Computed values

| formula | symmetry | case | theory | remark | result | experimental value |
|---|---|---|---|---|---|---|
| Eu2Zn3In | Cm, monoclinic | - | r2SCAN | - | density of states within about 0.4 eV of the Fermi energy 1.933 states/eV per atom; spin polarization ratio near the Fermi energy 72.59 %; largest atomic spin magnetic moment 6.913 μB; EuIn2–EuZn2 mixing energy (Imma endmembers as reference) 2.207 meV atom⁻¹ | - |
| wolframite-type MgMoO4 | P2/c | (110) surface, 3.6 Å film | HISS | - | calculated E_g (direct) 6.048 eV | MgMoO4 (C2/m): optical gap 4.97 eV (the energy at which the edge's Urbach tails converge, from 100 to 500 K, by optical absorption, on a single crystal) |
| HfZrS2Se2 | - | point defect Bi_Zr in a sheet, doped with 25% bismuth | r2SCAN | - | thickness between the outermost atoms 3.271 angstrom; ⟨d⟩ from the doped site to its 6 NNs 2.828 angstrom; areal strain based on area per atom 1.494 % | - |
| cesium tin fluoride (CsSnF3) | Pnma, orthorhombic | neutral point defect v_F (site 1 of 3), relative to the pure elements, supercell of 40 atoms | r²SCAN+D3(BJ)-ATM | doubtful: it includes the strain energy of another functional's geometry | formation energy E_f 5.30 eV | - |
| Y2Pd6B | R-3m, rhombohedral | (0001) surface, 4.6 Å thick film | r2SCAN | - | WF 4.17 eV | - |
| Zr3NiCu2Al3 | P31m, trigonal | point defect Zn_Cu, sublattice concentration 1/6 | HSE06 | - | density of states within about 0.4 eV of the Fermi energy 0.325 states/eV per atom | - |
| BaMg3Ga2 | C2/m, monoclinic | - | PBEsol | - | ΔH_f -0.29 eV atom⁻¹ | - |
| In8Te2Se3S3 | Cm, monoclinic | sheet, number of layers: 1 | rVV10 | doubtful | VBM depth below vacuum 5.58 eV | - |
| Hf5Ge3 | P63/mcm, hexagonal | point defect Al_Ge, sublattice concentration 1/12 | HSE06 | - | substitutional energy 0.87 eV | - |
| VWGe4 | C2/m, monoclinic | (110) surface, 6.1 Å thick film | PBEsol | - | WF 4.73 eV | - |
| Ag3SF2 | Immm | (010) surface, 4.9 Å film | optB88-vdW | - | density of states within about 0.2 eV of the Fermi energy 0.264 states/eV per atom | - |
| Pb2Sn2SeSTe2 | Pmm2, orthorhombic | - | r2SCAN | - | cell volume per atom 30.9 Å³ per atom | - |
| Hf6CuTe2 | - | (10-10) film, about 13 Å thick, orientation given in the ordered crystal's axes, with tin in place of the outermost hafnium | PBEsol | - | calculated VBM–CBM gap 0.00 eV | - |
| Sr2HfPbO6 | P21/c, monoclinic | (010) surface, 11.8 Å thick film | PBEsol | - | calculated E_g (direct) 1.781 eV | - |
| Zr3O | P6322, hexagonal | point defect Se_O, sublattice concentration 1/6 | HSE06 | - | substitutional energy 4.01 eV | - |
| Ba5Sb2O2 | C2/m | - | PBEsol+D3 | - | cell volume per atom 32.2 Å³ per atom | - |
| molybdenum triiodide (MoI3) | Pmmn, orthorhombic | neutral point defect v_I (site 3 of 4), periodic cell with 32 atoms | rVV10 | - | total spin moment m_s of the cell 1 μB; largest atomic spin magnetic moment 1.948 μB | - |
| RuAgF6 | P-31c | - | LDA | - | largest atomic spin magnetic moment 1.869 μB | - |
| Y3Se2 | R-3c, rhombohedral | (10-11) surface, 5.7 Å thick film | r2SCAN | - | calculated VBM–CBM gap 0.00 eV | - |
| LiSnAs | R-3m, rhombohedral | point defect Ge_As, doped with 12.5% germanium | r2SCAN | - | unit-cell edge length a 4.190 angstrom; c-axis lattice parameter 26.12 angstrom; ⟨d⟩ from the doped site to its 7 NNs 2.670 angstrom; ΔV_atom/V_atom -0.757 % | - |
| calcium-intercalated graphite (CaC6) | - | point defect La_Ca, sublattice concentration 1/8 | HISS | - | density of states within about 0.4 eV of the Fermi energy 0.166 states/eV per atom | - |
| Ag2AsSe3 | Imm2, orthorhombic | - | MS0 | doubtful: it includes the strain energy of another functional's geometry | ΔH_f -0.06 eV atom⁻¹ | - |
| Ag4Ga4TeSSe6 | P1 | - | PET-OMat-S (machine-learned potential) | - | cell volume per atom 26.6 Å³ per atom | - |
| CsTlK2S2 | Pmn21, orthorhombic | - | HSE06 | - | photon energy at which the absorption coefficient reaches 10 μm⁻¹ 3.026 eV; optical reflectivity at a wavelength of 589 nm 16.09 %; refractive index n (λ = 589 nm) 2.340; imaginary part of the refractive index at 589 nm 0.000; refractive index n (λ = 193 nm) 1.293; imaginary part of the refractive index at 193 nm 1.212 | - |
| rhombohedral nickel carbide | - | point defect Cl_C, doped with 25% chlorine | r²SCAN-L | - | density of states within about 0.4 eV of the Fermi energy 0.719 states/eV per atom | - |
| ordered Sn0.125Si0.875 | P21/m, monoclinic | neutral point defect Cu_i, Si-rich environment, 32 atoms per supercell | PET-MAD-S 1.6 (machine-learned potential) | - | formation energy E_f 1.47 eV | - |
| rock-salt KBr | Fm-3m | (001) surface, 13.1 Å film | PBEsol | - | calculated VBM–CBM gap 4.39 eV | bulk KBr (NaCl structure, Fm-3m): band gap 7.5 eV (approximate value) |
| MgPt2In | P4/mmm, tetragonal | point defect Fe_Pt, sublattice concentration 1/16 | SevenNet-0 (machine-learned potential) | - | substitutional energy 1.62 eV | - |
| PtNiC6N6 | Fm-3m, cubic | neutral point defect C_N, periodic cell with 28 atoms | PBEsol | - | calculated electronic gap between occupied and empty levels 0.441 eV | - |
| Mo3VS5Se3 | P3m1 | neutral Se interstitial, 36-atom cell, from the pure elements | HSE06+D3(BJ) | doubtful: it includes the strain energy of another functional's geometry | formation energy E_f 1.35 eV | - |
| Mg9In2Al | P4/mmm, tetragonal | point defect Ca_Mg (site 1 of 4), sublattice concentration 1/36 | r2SCAN | - | substitutional energy -0.05 eV | - |
| La2Au2Ga | P4/mbm, tetragonal | (100) surface, 15.7 Å thick film | LDA | - | WF 3.42 eV | - |